Simulation summary

Q: What does BEEF-vdW give for rhombohedral KHfTe2 (space group R3m, rhombohedral)?
A: The average volume per atom is 32 Å3/atom.

Q: What does CHGNet 0.3.0 (machine-learned potential) give for orthorhombic WAlO4 (space group Cmmm, orthorhombic) (remark: doubtful: it relaxed to a cell whose proportions differ from the given one's by over 8%)?
A: The average volume per atom is 11 Å3/atom.
Measurements on WAlO4 (C2/m) find a volume of 9.78 Å³/atom (diffraction).

Task: estimate the optB88-vdW result for tetragonal Sc2GeSe (space group P4/mmm, tetragonal).
Answer: average volume per atom 21 Å3/atom

Q: What does GGA-PBEsol give for PrNiO2 (space group P4/mmm)?
A: The average volume per atom is 12 Å3/atom.

Q: What does r²SCAN give for cubic ordered MgZn0.75Cd0.25LaIn (space group P-43m, cubic)?
A: The average volume per atom is 25 Å3/atom.

Q: What does MACE-MPA-0 (machine-learned potential) give for monoclinic ordered Ba1.5Sr0.5LaO3 (space group C2, monoclinic)?
A: The average volume per atom is 20 Å3/atom.

Task: estimate the r²SCAN result for tetragonal Rb2PoCl6 (space group I4/m, tetragonal).
Answer: average volume per atom 31 Å3/atom

Task: estimate the GGA-PBEsol result for orthorhombic Ta2VNi6Zn3 (space group Cmmm, orthorhombic).
Answer: average volume per atom 12 Å3/atom